Computed values

Compound	Symmetry	Case	Functional	Result	experimental value
NiAs-type BaO	P63/mmc	-3% biaxial strain in the (10-10) plane	DFT-r2SCAN	E(ε) − E(0) 16.68 meV/atom; average in-plane normal stress (+ tensile, − compressive) -4.254 GPa	-
Ti7Ni6	R-3m	-	BEEF-vdW	calculated E<sub>gap</sub> 0.00 eV	-
WCr2PtC	P4/mmm	-	DFT-r2SCAN	electronic DOS in a window of about ±0.4 eV centered on the Fermi energy 0.680 states/eV per atom; largest atomic spin magnetic moment 1.877 Bohr magnetons	-
magnesium tantalum sulfide MgTa<sub>2</sub>S<sub>4</sub>	Imm2	at 12 GPa	TPSSh	calculated E<sub>gap</sub> 0.61 eV	-
AgIn<sub>2</sub>PSe<sub>2</sub>	I-4m2	-	DFT-r2SCAN	V/N 27.3 Å³/atom	-
KCdCrBr6	P312	+0.5% biaxial strain in the (0001) plane	DFT-r2SCAN	V/N 32.8 Å³/atom	-
Mn-Sn compound Mn<sub>3</sub>Sn	P6<sub>3</sub>/mmc	-	DFT-PBEsol	electronic DOS in a window of about ±0.2 eV centered on the Fermi energy 1.038 states/eV per atom; spin polarisation near the Fermi level 21.55 %; largest atomic spin magnetic moment 1.657 Bohr magnetons; MAE (positive for easy axis) -0.079 meV/atom; E<sub>MCA</sub>/V (easy axis positive) -0.949 MJ/m³; element-resolved orbital moment for the most magnetic element 0.020 Bohr magnetons	ordered moment = 3 μB (for Mn, by neutron diffraction)
PbMn<sub>4</sub>Se<sub>2</sub>Te<sub>3</sub>	I-4m2	-	DFT-PBEsol	V/N 30.0 Å³/atom	-
lanthanum cobalt germanide LaCoGe<sub>3</sub>	I4mm	(001) biaxial strain, ε = -2%	PET-OMat-S (machine-learned potential)	V/N 18.5 Å³/atom	unstrained LaCoGe3 (I4mm): volume = 18.67 Å³/atom (diffraction)
FeCo3Pd	P-1	+0.5% uniaxial strain along [010]	MACE-MPA-0 (machine-learned potential)	V/N 12.2 Å³/atom	-
barium palladium oxide BaPdO<sub>3</sub>	P6<sub>3</sub>mc	-	DFT-HSE06	calculated E<sub>gap</sub> 3.48 eV	-
Co-Ni compound CoNi<sub>5</sub>	P4/mmm	(001) biaxial strain, ε = +1%	AM05	electronic DOS in a window of about ±0.2 eV centered on the Fermi energy 1.435 states/eV per atom; spin polarisation near the Fermi level -76.42 %; largest atomic spin magnetic moment 1.633 Bohr magnetons	-
MoPtSe<sub>2</sub>Te<sub>2</sub>	P-3m1	-	r²SCAN+rVV10	E<sub>form</sub> -0.27 eV per atom	-
Fe-Ir compound FeIr<sub>3</sub>	Pm-3m	ε_[001] = +1.6%, uniaxial	DFT-r2SCAN	V/N 13.9 Å³/atom	-
monoclinic HfO<sub>2</sub>	-	-	MACE-MPA-0 (machine-learned potential)	E<sub>form</sub> -3.73 eV per atom	formation enthalpy = -1144.7 kJ/mol (monoclinic, 298 K)
NaP3O8	C2/m	-2% uniaxial strain along [001]	CHGNet 0.3.0 (machine-learned potential)	V/N 11.2 Å³/atom	-